At the r²SCAN+rVV10 level, orthorhombic Sr2Pd3Bi5 (Cmc21) shows a computed bandgap energy of 0.00 eV.

According to r²SCAN, orthorhombic Ca2Sc3Ge4 (Pnma) has a computed bandgap energy of 0.00 eV.

At the HSE level, tetragonal GaGeV8S16 (P-4m2) shows a computed bandgap energy of 0.89 eV.

At the r²SCAN+rVV10 level, monoclinic Na2ErScTe4 (P2/m) (remark: 4f levels left out) shows a computed bandgap energy of 1.14 eV.

According to HSE, orthorhombic Sr3SiCl2 (Immm) has a computed bandgap energy of 0.41 eV.

At the HSE level, orthorhombic Ag3HfBr8 (C222) shows a computed bandgap energy of 0.00 eV.

According to HSE, trigonal MnSb2O6 (manganese(II) antimonate) (P-31m) has a computed bandgap energy of 2.99 eV. As measured, MnSb2O6 (P321) has a band gap of 1.78 eV (nanostructure, photoacoustic spectroscopy).

At the HSE level, Bi4Sb2S9 (C2/c) shows a computed bandgap energy of 1.92 eV.